First-principles data

Formula & Symmetry & Case & Functional & Remark & Result & lab value \\
\hline
AuAlTeSe & #25 & P = 2 GPa & PET-OMAD-S+D3(BJ) (machine-learned potential) & - & volume 21.5 Å³/atom & - \\
CGeSi14 & #111 & - & PET-MAD-S 1.6 (machine-learned potential) & - & volume 18.8 Å³/atom & - \\
MnP-type FeAs & Pnma & +0.75% biaxial strain in the (100) plane & PBE & - & magnetization M 0.00 μB per atom & - \\
Ga3Al3N2P4 & #8 & (010)-plane biaxial strain: +1.6% & LDA & - & average in-plane stress (σ_xx + σ_yy)/2 (tensile > 0) 3.539 GPa & - \\
Ti2AgCu & #99 & (001)-plane biaxial strain: -0.75% & PBE & - & out-of-plane strain normal to (001) 1.055 % & - \\
LiPb & Fd-3m & on the lattice of LiIn & PBE & - & average nearest-neighbor distance 2.986 Å; mean bond length between the Pb site and its 8 nearest neighbours 2.986 Å & - \\
Ti3MoSi4 & #47 & - & PET-OMat-S (machine-learned potential) & - & volume 14.6 Å³/atom & - \\
In4Ga4P5As3 & Cm & Cm order with 58% unlike pairs & PBE & - & energy relative to the Cm ordering with 50% unlike pairs -0.964 meV atom⁻¹ & - \\
Li2Pd & #160 & - & PBE & - & volume 15.8 Å³/atom & Li2Pd (P6/mmm): volume = 14.09 Å³/atom (diffraction) \\
Hf3V2Se8Te2 & #156 & - & LDA & - & magnetization M 0.15 μB per atom & - \\
InGaO2 & - & sheet & PBE0@PBE & doubtful & valence band maximum below the vacuum level 8.33 eV & - \\
TlInSb2 & #123 & - & r2SCAN & - & electronic density of states near the Fermi level (within about 0.2 eV) 0.423 states/eV per atom; average band velocity magnitude at E_F 8.708 10⁵ m/s & - \\
Pt2Ni2GeSi3 & #6 & - & PBE & - & electronic density of states near the Fermi level (within about 0.2 eV) 0.262 states/eV per atom & - \\
GePb2C2 & R3m & - & PBE & - & electronic density of states near the Fermi level (within about 0.2 eV) 0.345 states/eV per atom & - \\
Ba4PbSn5O15 & #123 & - & PBE & - & calculated band gap E_g 0.48 eV & - \\
MgB2TiO6 & R-3 & - & MACE-MPA-0 (machine-learned potential) & - & compression modulus 148 GPa & - \\
SrCaFe2O6 & #123 & (100)-plane biaxial strain: +3% & PBE & - & magnetization M 0.71 μB per atom & - \\
LaNiGa2 & #65 & (001)-plane biaxial strain: +0.75% & MACE-MPA-0 (machine-learned potential) & - & volume 20.3 Å³/atom & - \\
antifluorite Mg2Pb & - & - & WC+SOC & - & electronic density of states near the Fermi level (within about 0.2 eV) 0.148 states/eV per atom & - \\
BaFCl & P4/nmm & +2.25% biaxial strain in the (001) plane, other dimensions held & PBEsol & - & hole eff. mass (directional harmonic avg.) 1.551 m0; average in-plane stress (σ_xx + σ_yy)/2 (tensile > 0) 2.101 GPa & - \\
SrTiZn6Ge3 & #174 & - & PET-MAD-S 1.6 (machine-learned potential) & - & elastic stiffness coefficient c44 36.82 GPa & - \\
MgCl2 & Fm-3m & - & GLLB-SC & - & calculated band gap E_g 6.83 eV & MgCl2 (R-3m): band gap = 9.2 eV \\
TiWRh2 & P4/mmm & +1.6% biaxial strain in the (001) plane, other dimensions held & PBEsol & - & electronic density of states near the Fermi level (within about 0.2 eV) 0.900 states/eV per atom; average band velocity magnitude at E_F 3.715 10⁵ m/s; average in-plane stress (σ_xx + σ_yy)/2 (tensile > 0) 8.648 GPa & - \\
NbSnS4 & - & sheet & PW91+SOC & - & electronic density of states near the Fermi level (within about 0.2 eV) 0.458 states/eV per atom & - \\
WMoSe4 & - & sheet, uniaxially strained in-plane by +0.75%, normal to a shortest lattice vector & PBE & - & calculated E_g^dir 1.540 eV & - \\
YTi2CoH6 & #38 & - & MACE-MPA-0 (machine-learned potential) & - & ΔE_f -0.38 eV atom⁻¹ & - \\
CuNbO3 & #167 & uniaxial strain ε = -3% along [11-20] & PBE & - & volume 11.2 Å³/atom & unstrained CuNbO3 (C2/m): volume = 13.54 Å³/atom (diffraction) \\
InAlO3 & R3c & - & revPBE & doubtful: it includes the strain energy of another functional's geometry & ΔE_f -2.01 eV atom⁻¹ & - \\
W2MoC3 & #187 & uniaxial ε_[11-20] = +2%, ε_⊥ = 0 & r2SCAN & - & average nearest-neighbor distance 2.203 Å; minimum distance from Mo to its nearest neighbors 2.204 Å; longest Mo bond length in the first coordination shell 2.218 Å & - \\
VF2 & #136 & (001)-plane biaxial strain: -0.5% & r2SCAN0 & - & maximum site-projected spin moment 2.737 Bohr magnetons & - \\
PtS2 & #164 & (0001)-plane biaxial strain: +1.6% & PET-MAD-S 1.6+D3(BJ) (machine-learned potential) & doubtful: it relaxed to a cell whose proportions differ from the given one's by over 8% & volume 18.6 Å³/atom & unstrained PtS2 (P-3m1): volume = 18.26 Å³/atom (diffraction) \\
CaCu2O2 & #141 & (001)-plane biaxial strain: -2% & PBE & - & unit-cell edge length a 5.231 Å; cell parameter along the c axis 9.637 Å; D_calc 5.016 g cm⁻³; average nearest-neighbor distance 1.947 Å; minimum distance from Cu to its nearest neighbors 1.862 Å; longest Cu bond length in the first coordination shell 1.862 Å & - \\